When Cu3 Ni2 Pt1 (space group P3m1) is calculated with HSE (remark: doubtful: it includes the strain energy of another functional's geometry), the energy of formation is 0.0 eV per atom.
When Mn1 Se8 Ti4 (space group F-43m) is calculated with r²SCAN, the volume is 23 Å³ per atom.
We ran HSE on Ge5 Se3 Sn3 Te5 (space group Pm) and found that its calculated widest gap near the Fermi level is 0.377 eV and its calculated gap between filled and empty levels is 0.377 eV.
When Cl6 Nb1 Rb2(111) surface (space group Fm-3m) (5.7 Å slab) is calculated with r2SCAN+SOC, the work function is 3.9 eV.
When a neutral Ge vacancy (next to 1 Ge, 2 Si and 1 Sn) in Sn5Ge3Si4 (space group P1) (24-atom cell) is calculated with AM05, the calculated gap between filled and empty levels is 0.000 eV.
When F6 Ti1 Zn1(11-20) surface (space group R-3) (13.3 Å slab) is calculated with DFT-LDA, the ionization potential is 9.0 eV.
We ran LAK on the Vac_C^{0} defect in B2 C2 Hf1 Sr1 (space group P-3m1) (24-atom host supercell) and found that its density of states within about 0.4 eV of the Fermi level is 0.260 states/eV per atom.
When N substituting for Se in Ga3AlSeTe5 (space group Cm) (1 in 5) is calculated with r²SCAN, the lattice constant a is 13.78 Å, the lattice constant b is 4.129 Å, the lattice constant c is 12.17 Å, the mean distance from the doped site to its 2 nearest neighbours is 1.794 Å and the change in volume per atom is -1.065 %.
We ran GGA-PBEsol on Ho1 In3 (space group Pm-3m) and found that its density of states within about 0.2 eV of the Fermi level is 2.129 states/eV per atom, its mean Fermi velocity is 1.767 10⁵ m/s, its spin polarisation near the Fermi level is -76.38 % and its largest spin moment on one atom is 3.598 μB. When it is measured, the ordered moment is 9 μB (for Ho, ground-state magnetic structure).
We ran r²SCAN on the Zn_Li defect in Ba2 Cu1 Li1 P2 (space group P-6m2) (site fraction 1/4) and found that its substitution energy is 0.6 eV.
We ran HLE16 on Al1 P1 S4 (space group C2/m) and found that its mean electron mass is 0.67 electron masses.
We ran r²SCAN on Co1 Fe2 Ni3(10-10) surface (space group P-3m1) (8.5 Å slab) (remark: doubtful: it includes the strain energy of another functional's geometry) and found that its surface energy is 2.4 J/m².
We ran r2SCAN+D3(BJ) on Se12 Ta7 (space group C2/m) and found that its density of states within about 0.4 eV of the Fermi level is 0.460 states/eV per atom.
We ran r²SCAN on the Cr_Zn defect in 2H-ZnS (site fraction 1/18) and found that its net spin moment of the cell is 4 μB and its largest spin moment on one atom is 3.470 μB.
We ran r2SCAN+rVV10 on Heusler Ni2CuSb(110) surface (4.2 Å slab) and found that its density of states within about 0.2 eV of the Fermi level is 0.828 states/eV per atom.
We ran r²SCAN on Ag2 Bi1 In3(110) surface (space group Fmm2) (4.9 Å slab) and found that its density of states within about 0.2 eV of the Fermi level is 0.385 states/eV per atom.
We ran optB88-vdW on the Hf_Y defect (next to 2 Al and 6 Zn) in Al1 Y4 Zn3 (space group Pmmm) (site fraction 1/16) (remark: doubtful: it includes the strain energy of another functional's geometry) and found that its substitution energy is 0.8 eV.
We ran DFT-LDA on the C_O defect in Ca3 O1 Si1 (space group Imma) (site fraction 1/6) (remark: doubtful: the moment doesn't fit the electron count, so bands are partly filled on this k-mesh) and found that its net spin moment of the cell is 0.725 μB and its largest spin moment on one atom is 0.268 μB.
We ran r2SCAN+SOC on the (010) surface of In2Al3P4Sb (space group Cm) (4.1 Å film) (remark: doubtful: it includes the strain energy of another functional's geometry) and found that its surface energy is 0.6 J/m².
When Co1 Ni3 Pt2(11-20) surface (space group P3m1) (5.3 Å slab) is calculated with r²SCAN, the net moment is 0.9 μB per atom.
When the Cd_Hg^{0} defect in Cd1 Hg1 S2 (space group I-42d) (32-atom host supercell) is calculated with DD-RSH-CAM, the calculated widest gap near the Fermi level is 1.563 eV and the calculated gap between filled and empty levels is 1.563 eV.
When the (11-20) surface of MgCu2Se2 (space group R-3m) (11.7 Å film) is calculated with PBEsol+D3, the ionization potential is 4.8 eV.
We ran OFR2 on the Hf_Ta defect in C5 Nb1 Si3 Ta1 (space group P3m1) (site fraction 1/4) and found that its density of states within about 0.4 eV of the Fermi level is 0.309 states/eV per atom.
When the C_N defect (site 3 of 3) in Al2 Ga4 N5 P1 (space group R3) (site fraction 1/10) is calculated with r²SCAN, the substitution energy is 3.3 eV.
We ran r2SCAN+D3(BJ) on a two-dimensional crystal of Nb2 Pt1 S10 Sn2 (space group Cm) (N = 2 layers) and found that its cleavage energy is 0.4 J/m².
When Ca1 Mo2 O8 Pb1 (space group I-4) is calculated with GGA-PBEsol, the static permittivity is 17.
We ran r²SCAN on the (010) surface of Zr2Ta3Si4 (space group P21/c) (10.2 Å film) and found that its surface energy is 2.6 J/m².
When Hf1 N4 Ta1 Zr2 (space group P3m1) is calculated with r²SCAN, the density of states within about 0.4 eV of the Fermi level is 0.324 states/eV per atom.
When Pd1 Pt11 Te6 (space group P1) (pair in the far arrangement) is calculated with optB88-vdW, the density of states within about 0.4 eV of the Fermi level is 0.459 states/eV per atom.
We ran optB86b-vdW on the Vac_Ag^{0} defect in Ag1 Cu2 Pd3 (space group P4/mmm) (24-atom host supercell) (remark: doubtful) and found that its density of states within about 0.4 eV of the Fermi level is 1.213 states/eV per atom.
When Cr1 Ge2 Li1 O6(001) surface (space group C2/c) (5.1 Å slab) is calculated with r²SCAN, the ionization potential is 6.2 eV.
We ran optB86b-vdW on Al1 Au2 Sc3 Zn3 (space group Cm) (remark: doubtful: it includes the strain energy of another functional's geometry) and found that its energy of mixing from Sc3Au2Zn4 and Sc3Au2Al4 in the C2/m structure is -9.562 meV/atom.